Computed values

Bi1 Co1 F6 Li1 in P-31c
functional: r2SCAN+U
volume: 13 Å³/atom

C11H18N4S3 in P21
functional: r2SCAN+rVV10
volume: 9 Å³/atom

Sr2AgBr5 in C2/c
functional: r2SCAN+rVV10
volume: 29 Å³/atom

Ge2 Li1 Ni2 Y1 in P-3m1
functional: r2SCAN
volume: 15 Å³/atom

C11H19NO5 in P21
functional: r2SCAN+rVV10
volume: 8 Å³/atom

Ag2 Au2 Ba1 in I4/mmm
functional: r2SCAN
volume: 24 Å³/atom

SrV2O6 in C2/m
functional: r2SCAN
volume: 15 Å³/atom
measured: SrV2O6 (Pnma): volume 12.49 Å³/atom (diffraction)

Ce2PdS4 in Fdd2
functional: r2SCAN
volume: 22 Å³/atom

As2 Fe1 O7 Rb1 in P-1
functional: r2SCAN+U
volume: 15 Å³/atom

Ti1 W7 in P4/mmm
functional: r2SCAN
volume: 16 Å³/atom

Mn5 Rb1 Se8 in C2/m
functional: r2SCAN
volume: 23 Å³/atom

Ba4 F10 K1 in I4/m
functional: r2SCAN
volume: 20 Å³/atom